Simulation summary

r2SCAN+rVV10 gives D0a MoNi3 a B_0 of 263 GPa.
r2SCAN+rVV10 gives Ag2HgSe2SiTe2 (No. 5) a B_0 of 35 GPa.
r2SCAN+rVV10 predicts that KSe2Sm (No. 166) has a B_0 of 41 GPa.
r2SCAN+U predicts that alpha-Ga2O3 (No. 167) has a B_0 of 235 GPa. In experiments on it, the bulk modulus is 220 GPa (powder, synchrotron X-ray diffraction in a diamond-anvil cell).
r2SCAN+rVV10 predicts that KLi2SbS4 (I-42m) has a B_0 of 30 GPa.
r²SCAN gives ScTi2N2 (R-3m) a B_0 of 191 GPa.
r²SCAN predicts that Al3Fe2 (No. 139) has a B_0 of 123 GPa.
r²SCAN predicts that BBi3Zr5 (No. 193) has a B_0 of 108 GPa.
r²SCAN gives CPV3 (No. 63) a B_0 of 238 GPa.
r2SCAN+rVV10 gives CdI2-type I2Mn a B_0 of 19 GPa.
r²SCAN predicts that HfPtGe (Pnma) has a B_0 of 190 GPa.
r²SCAN gives Ba2CaO6U (No. 14) a B_0 of 104 GPa.
r²SCAN gives CuPd3 (No. 139) a B_0 of 178 GPa.
GGA-PBEsol gives Ga5Ni2Y (No. 71) a B_0 of 109 GPa.
r²SCAN gives C2HfNb (No. 123) a B_0 of 279 GPa.
r2SCAN+rVV10 predicts that RbLiZn2O3 (P42/mnm) has a B_0 of 86 GPa.
r²SCAN gives Ta2W5 (No. 166) a B_0 of 286 GPa.
r²SCAN predicts that Al3La2Pt4 (No. 64) has a B_0 of 124 GPa.
r²SCAN gives C3Ti2Zr (No. 164) a B_0 of 247 GPa.
r2SCAN+rVV10 gives hexagonal Ge2Sb2Te5 (P-3m1) a B_0 of 33 GPa. Experiment gives Ge2Sb2Te5 (P-3m1) a bulk modulus of 44 GPa (trigonal, Birch-Murnaghan fit).
r²SCAN gives NiZnSb (F-43m) a B_0 of 112 GPa.
r²SCAN gives Au7Si4Y3 (No. 12) a B_0 of 125 GPa.
r²SCAN gives Fe5Ir3 (No. 65) a B_0 of 237 GPa.
r2SCAN+rVV10 predicts that Ba2O5Sc2 (No. 46) has a B_0 of 111 GPa.
r2SCAN+rVV10 predicts that Cs2H12N6Sn (No. 147) has a B_0 of 18 GPa.
r²SCAN gives Hg2MnTh6 (No. 189) a B_0 of 63 GPa.
r²SCAN predicts that Nb3Be3B (Imm2) has a B_0 of 193 GPa.
r2SCAN+rVV10 predicts that BaBiKO4 (No. 107) has a B_0 of 88 GPa.
r2SCAN+U predicts that AlF5Mn (No. 63) has a B_0 of 96 GPa.
r²SCAN gives GaSnO3 (P-31m) a B_0 of 109 GPa.
r2SCAN+rVV10 gives Y5In2O2 (Imma) a B_0 of 76 GPa.
r²SCAN predicts that DyPdGa (Pnma) has a B_0 of 105 GPa.